First-principles data

At the rMS-RPBEl level, substitutional Pb on the Al site in orthorhombic Ta5AlSi2 [Fmmm, No. 69] (1 in 4) (remark: doubtful: it includes the strain energy of another functional's geometry) shows a substitutional energy of 1.9 eV.

According to PET-MAD-S 1.6 (machine-learned potential), tetragonal CaAg2Zn2 [I4/mmm, No. 139] has a formation energy per atom of -0.2 eV atom⁻¹.

At the DFT (PBEsol) level, substitutional Se on the O site (3-fold site) in monoclinic RbH3O2 [Cc, No. 9] (1 in 12) shows a substitutional energy of 2.2 eV.

At the HSE06 hybrid DFT level, the (010) surface of ScPd [Cmcm] (9.8 Å film) shows a calculated E_gap of 0.0 eV. Experiment gives bulk ScPd (CsCl type, Pm-3m) a band gap of 0 eV (a metal, no gap).

At the HSE06 hybrid DFT level, a neutral Zr vacancy (site 2 of 4) in Zr4Mo4CN7 [Pm] (32-atom cell) shows a density of electronic states g(E) within roughly 0.4 eV on either side of the Fermi level of 0.235 states/eV per atom.

At the DFT (PBEsol) level, the (100) tetragonal CaNiO3 surface [I4/mcm, No. 140] (7.6 Å film) (remark: doubtful) shows a γ_surf of 1.0 J m⁻².

At the HLE17 level, a neutral Br vacancy (23-fold site) in Sr7H12Br2 [P-6] (63-atom cell) shows a net spin magnetic moment per cell of 1 Bohr magnetons and a largest local magnetic moment (spin contribution) of 0.021 Bohr magnetons.

According to r2SCAN meta-GGA, cubic scandium monotelluride [Fm-3m, No. 225] has an atomic volume of 26 A^3/atom. In experiments on ScTe (P63/mmc), the volume is 24.71 Å³/atom (293 K, diffraction).

According to M06-2X, Ga substituting for In in InBiO4 [P2/c] (1 in 4) (remark: doubtful) has a calculated widest gap in the density of states around EF of 4.274 eV.

At the r²SCAN+SOC level, the (100) surface of LiLaSn2 [Cmcm] (11.3 Å film) shows an electron work function of 3.3 eV.

At the HSEsol level, the (11-20) trigonal Pd2AuCuSn4 surface [P-3m1, No. 164] (10.3 Å film) shows a calculated E_gap of 0.0 eV.

At the r²SCAN+D3(BJ)-ATM level, the (010) monoclinic Ti3VC2N2 surface [Cm, No. 8] (4.5 Å film) shows a density of electronic states g(E) within roughly 0.2 eV on either side of the Fermi level of 0.404 states/eV per atom.

According to DFT (PBEsol), Mn substituting for Fe (site 1 of 3) in Fe3Co5Ni2 [Cm] (1 in 9) (remark: doubtful) has a density of electronic states g(E) within roughly 0.4 eV on either side of the Fermi level of 1.217 states/eV per atom, a spin polarization P close to the Fermi level of -26.38 %, a net spin magnetic moment per cell of 41.34 Bohr magnetons and a largest local magnetic moment (spin contribution) of 2.442 Bohr magnetons.

At the HSE06+D3(BJ) level, a 2D sheet of monoclinic HfTaS3Se [Pm, No. 6] (1 layer) (remark: doubtful) shows a density of electronic states g(E) within roughly 0.2 eV on either side of the Fermi level of 0.311 states/eV per atom.

According to DFT (PBEsol), the (010) surface of MnOF2 [P21/c] (12.3 Å film) has a γ_surf of 0.2 J m⁻².

At the r²SCAN+rVV10 level, the (001) surface of FeCo4Ni4 [I4/mmm] (6.9 Å film) shows an electron work function of 4.7 eV.

According to r2SCAN meta-GGA, a neutral Al-on-As antisite (site 1 of 3) in monoclinic In6AlP4As3 [Cm, No. 8] (42-atom cell) (remark: doubtful: the moment doesn't fit the electron count, so bands are partly filled on this k-mesh) has a net spin magnetic moment per cell of 0.667 Bohr magnetons and a largest local magnetic moment (spin contribution) of 0.057 Bohr magnetons.

According to SOGGA, substitutional Al on the Mo site in γ-molybdenum monocarbide (1 in 18) has a substitutional energy of 3.0 eV.

At the HSE06 hybrid DFT level, the (11-20) trigonal SrLaPt2P2 surface [P-3m1, No. 164] (8.3 Å film) (remark: doubtful: it includes the strain energy of another functional's geometry) shows a γ_surf of 1.2 J m⁻².

At the DFT (PBEsol) level, the (100) surface of Si3C2Ge [Pmn21] (4.7 Å film) shows a γ_surf of 2.0 J m⁻².

According to r²SCAN+SOC, tetragonal RuRhPt2Al4 [P4mm, No. 99] has a density of electronic states g(E) within roughly 0.2 eV on either side of the Fermi level of 0.262 states/eV per atom.

At the HSE06+D3(BJ) level, substitutional Nb on the Zr site (site 2 of 2) in monoclinic ordered ZrW0.5Mo0.5S4 [Pm, No. 6] (1 in 8) shows a density of electronic states g(E) within roughly 0.4 eV on either side of the Fermi level of 0.316 states/eV per atom.

According to HSE06 hybrid DFT, a neutral In-on-Ga antisite in orthorhombic ordered In0.25Ga0.25Al0.5P [Pmm2, No. 25] (64-atom cell) has a calculated widest gap in the density of states around EF of 2.204 eV and a calculated E_LUMO − E_HOMO of 2.204 eV.

According to MS0, cubic Sc3MgO [Pm-3m, No. 221] has an atomic volume of 18 A^3/atom.